Within DFT-HSE06, K2PtCl6-type rubidium hexachlorohafnate is found to have a calculated smallest direct gap of 5.557 eV.
Within HISS, a (112̄0)-oriented surface of Na₂TiTeO₆ in R3̄, rhombohedral (5.4 Å thick layer) is found to have a calculated smallest direct gap of 5.110 eV.
Within DFT (LDA), a (010)-oriented surface of ordered Mg₀.₅Cd₀.₅Se in Cm, monoclinic (10.6 Å thick layer) is found to have a calculated smallest direct gap of 1.915 eV.
Within DFT-r2SCAN, a (100)-oriented surface of potassium tin tribromide in Cmcm, orthorhombic (4.3 Å thick layer) is found to have a calculated smallest direct gap of 2.771 eV.
SrCa2Te3 in Immm was studied in DFT-HSE06, where its calculated smallest direct gap equals 3.076 eV.
Within BEEF-vdW, a sheet of HfPtSe2Te2 in Cm (1 layer) is found to have a calculated smallest direct gap of 0.608 eV.
Within HSE12s+SOC, a (112̄0)-oriented surface of FrKCl₂ in R3̄m, rhombohedral (4.7 Å thick layer) is found to have a calculated smallest direct gap of 5.588 eV.
The (010) surface of Ca2GeS4 in Fddd (12.1 Å film) was studied in TM, where its calculated smallest direct gap equals 2.402 eV.
The (11-20) surface of YH2Cl in P6/mmm (15.2 Å film) was studied in SCAN, where its calculated smallest direct gap equals 1.385 eV.
Cd₄HgS₄Se in Imm2, orthorhombic was studied in HISS, where its calculated smallest direct gap equals 1.782 eV and its hole mass (harmonic mean over directions) equals 0.418 m_e.
Within HSEsol, a (100)-oriented surface of BeCd₃Te₄ in I4̄2m, tetragonal (12.5 Å thick layer) is found to have a calculated smallest direct gap of 1.438 eV.
A sheet of AuNbS3 in P21/m (1 layer) was studied in TASK, where its calculated smallest direct gap equals 0.783 eV.
A (100)-oriented surface of InGa₂As₂Sb in I4̄m2, tetragonal (4.2 Å thick layer) was studied in HSE12, where its calculated smallest direct gap equals 1.671 eV.
Within DFT-r2SCAN, the (110) surface of Cu2GeS3 in Cmc21 (11.1 Å film) is found to have a calculated smallest direct gap of 1.012 eV. Measurements on bulk Cu2GeS3 (Cc) find a band gap of 1.59 eV (exciton photoluminescence).
Within DFT-HSE06, a (100)-oriented surface of Sr₂SnS₃ in C2/c, monoclinic (12.6 Å thick layer) is found to have a calculated smallest direct gap of 1.954 eV.
MgCd2SSe2 in Cmc21 was studied in HSE03, where its calculated smallest direct gap equals 2.228 eV.
An atomically thin sheet of Ta₃TeI₇ in P6₃mc, hexagonal (layer count 1) was studied in r2SCAN+D3(BJ), where its calculated smallest direct gap equals 0.876 eV.
ordered Zr₀.₅Ti₀.₅I₂ in Cm, monoclinic was studied in HSE06+D3, where its calculated smallest direct gap equals 0.507 eV.
A (100) thin film of CaBi₂F₈ (ca. 8 Å thick, in the ordered crystal's own setting, outermost F sites occupied by Cl) was studied in HISS, where its calculated smallest direct gap equals 2.221 eV.
Within DFT-HSE06, a (112̄0)-oriented surface of Pb₂SnS₂Se in P3̄m1, trigonal (8.4 Å thick layer) is found to have a calculated smallest direct gap of 1.779 eV.
A (001)-oriented surface of monoclinic germanium oxide (9.6 Å thick layer) was studied in HISS, where its calculated smallest direct gap equals 5.080 eV. Experimentally, bulk GeO2 (rutile, P42/mnm) has a band gap of 4.68 eV (10 K, optical absorption).
CoTeBr in C2/m, monoclinic was studied in N12-SX, where its calculated smallest direct gap equals 1.815 eV.
TiP₂S₆ in R3, rhombohedral was studied in HSE06+D3, where its calculated smallest direct gap equals 2.335 eV and its hole mass (harmonic mean over directions) equals 1.267 m_e.
LaHBr₂ in P6₃/mmc, hexagonal was studied in HSE06+D3, where its calculated smallest direct gap equals 5.028 eV.
Within HSE03, a (112̄0)-oriented surface of TlAsTe₂ in R3m, rhombohedral (4.2 Å thick layer) is found to have a calculated smallest direct gap of 1.534 eV.
Zn₃S₂Se in P31m, trigonal was studied in DFT (LDA), where its calculated smallest direct gap equals 1.447 eV.
Within sX-LDA, the (100) surface of In3Al2P3As2 in Imm2 (8.2 Å film) is found to have a calculated smallest direct gap of 1.573 eV.
Within DFT-HSE06, a (110)-oriented surface of Sr₂PtH₆ in Cmce, orthorhombic (7.7 Å thick layer) is found to have a calculated smallest direct gap of 3.001 eV.
Within HISS, a (100)-oriented surface of Cd₂SnSiP₄ in I4̄, tetragonal (11.5 Å thick layer) is found to have a calculated smallest direct gap of 1.712 eV.
Within TM, a (010)-oriented surface of Rh2O3(II)-type gallia (10.0 Å thick layer) is found to have a calculated smallest direct gap of 1.187 eV. In the lab, bulk Ga2O3 (β, monoclinic, C2/m) shows a smallest direct gap of 4.76 eV.
A (112̄0)-oriented surface of ordered Ba₀.₅Ca₀.₅As in P6̄m2, hexagonal (7.1 Å thick layer) was studied in HISS+SOC (remark: doubtful: the gap is so narrow that the bands may be crossed or inverted), where its calculated smallest direct gap equals 0.249 eV.
A (100)-oriented surface of RbCa₂Cl₅ in Immm, orthorhombic (8.4 Å thick layer) was studied in DFT-HSE06, where its calculated smallest direct gap equals 5.794 eV.